Calculated properties

At the r2SCAN level, Cr₂Tl (I4/mmm) (remark: without LO-TO splitting) shows a highest Γ-point phonon frequency of 342 cm⁻¹.
At the PET-OMat-S (machine-learned potential) level, EuPd2Sn2 (P4/nmm) shows a volume of 23.4 Å³/atom.
According to TPSS, zinc-blende CdS (F-43m) (-1.5% biaxial strain in the (111) plane) has an average electron effective mass of 0.14 mₑ. Experiment gives unstrained CdS (P63mc) an electron mass of 0.2 m_e (300 K).
At the MACE-MPA-0 (machine-learned potential) level, Ag2Cu3InSn2 (Pm) shows an enthalpy of formation of 0.07 eV/atom.
At the MACE-MPA-0 (machine-learned potential) level, LaCoP₃ (C2/m) shows a volume of 21.1 Å³/atom.
According to HSE06, SnSe2 (Pa-3) (remark: doubtful: the step to a band edge, which was taken from another method's bands, may not hold here) has a theoretical energy gap of 0.00 eV. When SnSe2 (P-3m1) is measured, the band gap is 1.0 eV.
According to r2SCAN, GeCO₄ (F4̄3m) has a volume of 15.1 Å³/atom.
At the PBE level, Bi2RuFeO6 (C2/m) shows a volume of 12.8 Å³/atom.
According to revPBE, oldhamite (CaS) has a theoretical energy gap of 2.54 eV. Measurements on it find a band gap of 4.4 eV (indirect).
At the PBE+U level, KPtCoF₅ (Imma) shows a maximum atom-resolved spin moment of 2.770 Bohr magnetons.
According to PBE, Zn₃P₂O₈ (C2/c) (+2.4% [001] uniaxial strain) has a cell parameter a of 8.318 Å, a lattice parameter b of 5.613 Å, a lattice parameter c of 15.99 Å, a ρ_calc of 3.546 g/cc, a ⟨d_NN⟩ of 1.637 Å and a minimum first-shell coordination distance d_min of P of 1.526 Å. Measurements on Zn3P2O8 (C2/c) find a = 8.14, b = 5.63, c = 15.04 Å (on the paper's own axes). Measurements on unstrained Zn3P2O8 (monoclinic, C2/c) find a density of 3.83 g/cm³.
At the LDA level, BeCo (Pm3̄m) shows a DOS near E_F (about ±0.2 eV) of 0.925 states/eV per atom, an average v_F of 3.576 10⁵ m/s, a spin polarization near the Fermi level of -39.04 % and a maximum atom-resolved spin moment of 0.346 Bohr magnetons.
At the PBE level, TiVSi₄ (F222) (under biaxial strain of -2.4% in the (100) plane) shows a volume of 12.9 Å³/atom.
According to revTPSS, MoAs2 (C2/m) (+5.4% shear strain between [001] and [010]) has a DOS near E_F (about ±0.2 eV) of 0.333 states/eV per atom.
According to HSE06, TiSnS4 (P-3m1) has a theoretical minimum vertical band gap of 1.359 eV.
At the MEAM (force field) level, Fe₃Co₂Ni (P2/m) (remark: without LO-TO splitting) shows a highest Γ-point phonon frequency of 304 cm⁻¹.